At the r²SCAN+rVV10 level, K₂SiP₂ (Ibam) shows a ΔHf of -0.61 eV per atom.
At the r2SCAN level, K₂MoS₄ (potassium tetrathiomolybdate) (Pnma) shows a ΔHf of -1.12 eV per atom.
At the r2SCAN level, Mn2Ru3Al6 (I4/mmm) shows a ΔHf of -0.52 eV per atom.
According to r2SCAN, Zr₇Ta₈VC₁₆ (P1̄) (nonmagnetic calculation) has a ΔHf of -0.84 eV per atom.
At the r²SCANh level, Ga₁₂Al₃BiP₁₆ (I4̄3m) shows a ΔHf of -0.49 eV per atom.
According to r2SCAN, FeAs2O6 (P-31m) has a ΔHf of -1.35 eV per atom.
According to r²SCAN+rVV10, Zn2O(SO4) (C2/m) has a ΔHf of -1.60 eV per atom.
According to r2SCAN, Y₂Pd₃Au₄ (Cmcm) (nonmagnetic calculation) has a ΔHf of -0.76 eV per atom.
At the HSE06 level, BaCe2EuO6 (Pmn21) shows a ΔHf of -3.19 eV per atom.
At the r²SCAN+rVV10 level, SrCuSn₂ (Cmcm) shows a ΔHf of -0.49 eV per atom.
At the r²SCAN+rVV10 level, HgBe₂S₃ (Fdd2) shows a ΔHf of -0.84 eV per atom.
At the r2SCAN level, C₆H₈N₄ (Pna2₁) shows a ΔHf of -0.05 eV per atom.
At the r2SCAN level, Ba₃MoO₆ (P2₁/c) (nonmagnetic calculation) shows a ΔHf of -2.82 eV per atom.
At the r2SCAN level, orthorhombic yttrium indium oxide shows a ΔHf of -2.82 eV per atom.
According to r2SCAN, Sr₂V₅O₉ (P4/mmm) (nonmagnetic calculation) has a ΔHf of -2.75 eV per atom.
At the r²SCAN+rVV10 level, Bi24MoSb7Te48 (Cm) shows a ΔHf of -0.17 eV per atom.
According to r2SCAN, Rh₂AlGe₂ (P3̄m1) has a ΔHf of -0.56 eV per atom.
According to r2SCAN, BaPb3-type yttrium trialuminide has a ΔHf of -0.46 eV per atom. Experimentally, YAl3 (P63/mmc) has a formation enthalpy of -185.6 kJ/mol, or -0.4809 eV/atom (Calvet calorimetry).
According to r2SCAN, Y₂Zr₂N₃ (R3̄m) has a ΔHf of -1.67 eV per atom.
According to r2SCAN, Hf2ZrN4 (Cmcm) has a ΔHf of -1.86 eV per atom.
At the r²SCAN+rVV10 level, CuHgInTe₃ (Cm) shows a ΔHf of -0.27 eV per atom.
According to r2SCAN, IrHgIn₃ (Pm3̄m) has a ΔHf of -0.22 eV per atom.
According to r2SCAN, La₇Pd₃ (P6₃mc) has a ΔHf of -0.54 eV per atom.
According to r2SCAN, SrRh₂SnSb (P4/nmm) has a ΔHf of -0.75 eV per atom.